Computed values

ordered Zn0.5Hg0.5Se0.5Te0.5 (P3m1, trigonal); SevenNet-l3i5 (machine-learned potential); atomic volume: 30.1 Å3/atom
In3Ga4AlP8 (Pm); PBEsol; atomic volume: 22.0 Å3/atom
LaYNi2Ge4 (Amm2, orthorhombic), under biaxial strain of +0.75% in the (001) plane; PET-OMAD-S (machine-learned potential); atomic volume: 18.1 Å3/atom
C4H5N3Se (P-1, triclinic); r²SCAN+D3(BJ); atomic volume: 10.8 Å3/atom
VNbWRu3 (P4mm), -1.6% biaxial strain in the (001) plane; PET-MAD-S 1.6 (machine-learned potential); atomic volume: 14.5 Å3/atom
PdNb2S6 (C2/m, monoclinic), at 0.5 GPa; r²SCAN+D3(BJ); atomic volume: 19.0 Å3/atom
Cd3AsCl3 (Pm, monoclinic); HSE06; atomic volume: 33.0 Å3/atom; vs experimental value: Cd3AsCl3 (Pnma): volume 26.93 Å³/atom (diffraction)
Rb2InBiBr6 (R3); PET-OMat-S (machine-learned potential); atomic volume: 42.1 Å3/atom
Ti2Cu3 (I4/mmm, tetragonal); SevenNet-l3i5 (machine-learned potential); atomic volume: 13.9 Å3/atom; vs experimental value: volume 13.77 Å³/atom (diffraction)
Ti2Zr2O (P4/mmm, tetragonal); r2SCAN; atomic volume: 16.7 Å3/atom
FeCo9Pd2 (P3m1, trigonal); HSE03; atomic volume: 12.8 Å3/atom
Mg4GaPb (Fd-3m); r2SCAN; atomic volume: 24.4 Å3/atom